DFT results

crystal & symmetry & system & measured & method & remark & result \\
\hline
ordered Mg$_{0.75}$Zn$_{0.25}$Se & P$\bar{4}$3m & Zn-on-Se antisite defect & - & r2SCAN+rVV10 with HSE06 band edges & further charges may be stable & number of unpaired electrons per defect of charge +4 0.00; number of unpaired electrons per defect of charge +2 0.00; number of unpaired electrons per defect of charge +1 1; number of unpaired electrons per defect of charge 0 0.00; number of unpaired electrons per defect of charge -1 1 \\
CdGe0.25Si0.75As2 & I-42d & random alloy & - & r2SCAN+rVV10 & - & E$_f$ -0.17 eV atom⁻¹ \\
α-Ta$_2$SrO$_6$ & - & neutral Ta vacancy, μ_Ta at the Ta-rich limit & - & r2SCAN meta-GGA & - & formation energy 15.58 eV \\
Pt$_3$Ta$_2$S$_8$ & Pbam & - & - & r2SCAN meta-GGA & - & shortest Pt–S bond length 2.33 angstrom; shortest Ta–S bond length 2.45 angstrom \\
Ga$_2$Te$_3$ & Cc & (010) face, terminated by GaTe$_2$ over Te, from the bulk band edges & - & r2SCAN+rVV10 & - & CBM depth below vacuum 4.04 eV \\
RuLaGe$_3$ & I4mm & (101) face, terminated by Ge over Ge and Ru & - & r2SCAN meta-GGA & - & E$_{vac}$ − E$_F$ 4.81 eV \\
GaZn$_2$AgO$_4$ & I$\bar{4}$2m & N-on-O substitution & - & HSE06 hybrid DFT & - & acceptor level (0/1-) above E$_v$ 1.61 eV; acceptor level (0/1-) below E$_c$ 0.04 eV \\
InTeO$_3$Cl & P2$_1$/c & - & volume 16.45 Å³/atom (293 K, diffraction) & r2SCAN+rVV10 & - & V/N 16.4 Å³ per atom \\
NiSr$_4$O$_6$ & R$\bar{3}$c & - & - & r2SCAN+U & - & shortest Ni–O bond length 1.95 angstrom; shortest Sr–O bond length 2.43 angstrom \\
Ba2TeSe2 & I4/mmm & As on Se's site, in the growth that favours it most & - & r2SCAN+rVV10 with HSE06 band edges & - & defect formation energy E^f for a mid-gap Fermi level 1.63 eV \\
Zr$_4$PSe$_5$ & C2/m & neutral Zr vacancy, 4i site at (0.5, 0, 0.77), Zr-rich conditions & - & r2SCAN meta-GGA & - & formation energy 3.20 eV \\
LiSbF$_6$ & R$\bar{3}$ & Mo-on-Sb substitution & - & HSE06 hybrid DFT & - & donor level (1+/0) above E$_v$ 4.04 eV; donor level (1+/0) below E$_c$ 3.72 eV; acceptor level (0/1-) above E$_v$ 6.45 eV; acceptor level (0/1-) below E$_c$ 1.32 eV \\